BiMnOsO6 (P312, No. 149) was studied in r2SCAN+U, where its maximum on-site magnetic moment equals 2.58 μ_B, its μ_0M_s equals 0.00 T and its E(lowest non-FM order) − E(FM) equals -36 meV per magnetic atom.
Within r2SCAN+U, MnFeCrTcO6 (R3, No. 146) is found to have a maximum on-site magnetic moment of 4.09 μ_B, a μ_0M_s of 0.00 T and an E(lowest non-FM order) − E(FM) of -152 meV per magnetic atom.
In the lab, FeVO4 (P-1) shows an ordered moment of 4.51 μB (for Fe, the largest of three sites, along the ellipse's major axis, at 2 K, by neutron diffraction). FeVO4 (F-43m, No. 216) was studied in r2SCAN, where its maximum on-site magnetic moment equals 3.64 μ_B, its μ_0M_s equals 0.00 T and its E(lowest non-FM order) − E(FM) equals -33 meV per magnetic atom.
Mo2IBr6 (Cm, No. 8) was studied in r2SCAN, where its maximum on-site magnetic moment equals 1.90 μ_B, its μ_0M_s equals 0.00 T and its E(lowest non-FM order) − E(FM) equals -122 meV per magnetic atom.
Within r2SCAN, OsI2F4 (C2/m, No. 12) is found to have a maximum on-site magnetic moment of 1.21 μ_B, a μ_0M_s of 0.15 T and an E(lowest non-FM order) − E(FM) of 1.3 meV per magnetic atom.
cubic Laves phase ZrCo2 was studied in PBE, where its maximum on-site magnetic moment equals 0.18 μ_B, its μ_0M_s equals 0.08 T, its absolute value of the spin polarization at EF equals 7 % and its E(lowest non-FM order) − E(FM) equals 0.0 meV per magnetic atom.
EuCdSb2 (I4/mmm, No. 139) was studied in r2SCAN+rVV10, where its maximum on-site magnetic moment equals 6.85 μ_B, its μ_0M_s equals 0.00 T, its absolute value of the spin polarization at EF equals 0.0 % and its E(lowest non-FM order) − E(FM) equals -15 meV per magnetic atom.
Within HSE06, Sr3NiRu2O9 (P-3c1, No. 165) is found to have a maximum on-site magnetic moment of 1.74 μ_B and a μ_0M_s of 0.00 T.
Within r2SCAN, Sr2CrRuO6 (P4/mbm) is found to have a maximum on-site magnetic moment of 2.01 μ_B, a μ_0M_s of 0.00 T and an absolute value of the spin polarization at EF of 0.0 %.
Within r2SCAN, Sr8NiSn (P-6m2, No. 187) is found to have a maximum on-site magnetic moment of 0.09 μ_B, a μ_0M_s of 0.00 T, an absolute value of the spin polarization at EF of 1 % and an E(lowest non-FM order) − E(FM) of -307 meV per magnetic atom.
Within r2SCAN+U, MgFe3B8O16 (P2) is found to have a maximum on-site magnetic moment of 3.48 μ_B, a μ_0M_s of 0.00 T and an E(lowest non-FM order) − E(FM) of -10 meV per magnetic atom.
TaNF (C2, No. 5) was studied in r2SCAN (remark: the magnetic order is undecided), where its maximum on-site magnetic moment equals 0.37 μ_B, its μ_0M_s equals 0.00 T and its absolute value of the spin polarization at EF equals 0.0 %.
Within r2SCAN, La12Ni2Pb3 (I4/mmm, No. 139) is found to have a maximum on-site magnetic moment of 0.14 μ_B, a μ_0M_s of 0.06 T, an absolute value of the spin polarization at EF of 31 % and an E(lowest non-FM order) − E(FM) of 7 meV per magnetic atom.
K2NaMnH5 (I4/mcm, No. 140) was studied in r2SCAN, where its maximum on-site magnetic moment equals 3.36 μ_B, its μ_0M_s equals 0.00 T and its E(lowest non-FM order) − E(FM) equals -31.3 meV per magnetic atom.
CsFeCrO4 (Pna21) was studied in r2SCAN+U, where its maximum on-site magnetic moment equals 3.66 μ_B, its μ_0M_s equals 0.27 T and its E(lowest non-FM order) − E(FM) equals -180 meV per magnetic atom.
Within r2SCAN, Gd2OSe2 (Pnma, No. 62) is found to have a maximum on-site magnetic moment of 6.87 μ_B, a μ_0M_s of 0.00 T and an E(lowest non-FM order) − E(FM) of -5 meV per magnetic atom.
Within r2SCAN, MnFeCo3 (C2/m) is found to have a maximum on-site magnetic moment of 3.34 μ_B, a μ_0M_s of 2.37 T, an absolute value of the spin polarization at EF of 2 % and an E(lowest non-FM order) − E(FM) of 138 meV per magnetic atom.
Within r2SCAN+U, Ra3CoO4 (C2/c, No. 15) (remark: the magnetic order is undecided) is found to have a maximum on-site magnetic moment of 2.33 μ_B, a μ_0M_s of 0.21 T and an E(lowest non-FM order) − E(FM) of -0.1 meV per magnetic atom.
GaCr3Se6 (P31m, No. 157) was studied in PBE, where its maximum on-site magnetic moment equals 2.81 μ_B, its μ_0M_s equals 0.45 T, its absolute value of the spin polarization at EF equals 100 % and its E(lowest non-FM order) − E(FM) equals 1 meV per magnetic atom.
TlSr2NiO5 (P4/mmm, No. 123) was studied in r2SCAN, where its maximum on-site magnetic moment equals 1.06 μ_B, its μ_0M_s equals 0.00 T, its absolute value of the spin polarization at EF equals 0.0 % and its E(lowest non-FM order) − E(FM) equals -6 meV per magnetic atom.
VO (Cmcm) was studied in r2SCAN+U, where its maximum on-site magnetic moment equals 2.15 μ_B, its μ_0M_s equals 0.00 T and its E(lowest non-FM order) − E(FM) equals -423 meV per magnetic atom.
Within r2SCAN, Ti2ReMn3 (P63/mmc) is found to have a maximum on-site magnetic moment of 2.45 μ_B, a μ_0M_s of 0.00 T, an absolute value of the spin polarization at EF of 0.0 % and an E(lowest non-FM order) − E(FM) of -56.6 meV per magnetic atom.
CeFe10Si2 (C2/m, No. 12) was studied in r2SCAN, where its maximum on-site magnetic moment equals 2.80 μ_B, its μ_0M_s equals 1.62 T and its absolute value of the spin polarization at EF equals 28 %.
Zr2TlGe2Te2 (I4/mmm, No. 139) was studied in r2SCAN, where its maximum on-site magnetic moment equals 0.05 μ_B, its μ_0M_s equals 0.02 T, its absolute value of the spin polarization at EF equals 3 % and its E(lowest non-FM order) − E(FM) equals 2 meV per magnetic atom.
Na2NiF5 (C2/c) was studied in r2SCAN+U, where its maximum on-site magnetic moment equals 0.92 μ_B, its μ_0M_s equals 0.00 T and its E(lowest non-FM order) − E(FM) equals -19.5 meV per magnetic atom.
MnCl2 (P-3m1, No. 164) was studied in r2SCAN+U, where its maximum on-site magnetic moment equals 4.52 μ_B, its μ_0M_s equals 0.43 T and its E(lowest non-FM order) − E(FM) equals -21 meV per magnetic atom.
KTcF6 (R-3m, No. 166) was studied in r2SCAN (remark: the magnetic order is undecided), where its maximum on-site magnetic moment equals 1.08 μ_B.
MgMn19O20 (C2/m, No. 12) was studied in r2SCAN+U (remark: the magnetic order is undecided), where its maximum on-site magnetic moment equals 4.28 μ_B, its μ_0M_s equals 0.40 T and its E(lowest non-FM order) − E(FM) equals -64 meV per magnetic atom.
Within r2SCAN+rVV10, AgFeSe2 (Pna2_1, No. 33) is found to have a maximum on-site magnetic moment of 3.42 μ_B, a μ_0M_s of 0.00 T and an E(lowest non-FM order) − E(FM) of -466 meV per magnetic atom.
Within r2SCAN+U, BaFe(SO4)2 (P-1) (remark: the magnetic order is undecided) is found to have a maximum on-site magnetic moment of 3.49 μ_B, a μ_0M_s of 0.00 T and an E(lowest non-FM order) − E(FM) of 0.0 meV per magnetic atom.
Within r2SCAN+U, K2VO3 (Cmcm, No. 63) (remark: the magnetic order is undecided) is found to have a maximum on-site magnetic moment of 0.75 μ_B, a μ_0M_s of 0.13 T and an E(lowest non-FM order) − E(FM) of 0.0 meV per magnetic atom.
Within PBE, Ca2GdMg2 (I4/mmm) is found to have a maximum on-site magnetic moment of 7.19 μ_B, a μ_0M_s of 0.00 T, an absolute value of the spin polarization at EF of 0.0 % and an E(lowest non-FM order) − E(FM) of -2 meV per magnetic atom.